1. Sr₃Cu₂Ga₃ (C2/m, No. 12): DFT (r2SCAN) atomic volume 25.2 Å3/atom
2. Na(O₂)₂ (P2/m, No. 10): hybrid DFT (HSE06) atomic volume 16.5 Å3/atom
3. Bi15Sc16RuS48 (R3): DFT (r2SCAN) atomic volume 23.8 Å3/atom
4. Ta₃S₂ (Aem2, No. 39): r2SCAN+rVV10 atomic volume 18.1 Å3/atom [lab value: volume 18.05 Å³/atom (diffraction)]